DFT results

Compound; Space group; System; Method; Volume per atom [A^3/atom]; measured
protoenstatite (MgO3Si); -; (010) biaxial strain, ε = -3%; DFT-LDA; 10.2; unstrained MgO3Si (Pbcn): volume 10.75 Å³/atom (diffraction)
Ni3Sn2Bi2; C2/m; +1.5% biaxial strain in the (001) plane; DFT (PBEsol); 19.2; -
WNbCrN3 (tungsten niobium chromium nitride); R32, no. 155; -; DFT (PBEsol); 9.7; -
RhNiCu; I4mm; -1% biaxial strain in the (001) plane; DFT (PBE); 12.4; -
OPb2Te; P-4m2, no. 115; -; rev-vdW-DF2; 26.3; -
Ir-Co compound Ir3Co; Cmmm, no. 65; (001) biaxial strain, ε = +1.5%; DFT (PBEsol); 13.6; -
ordered PtNiGe0.5Si1.5; Pm, no. 6; -; DFT (PBE); 14.1; -
TiWO5 (titanium tungsten oxide); I4mm, no. 107; -; vdW-DF; 18.0; -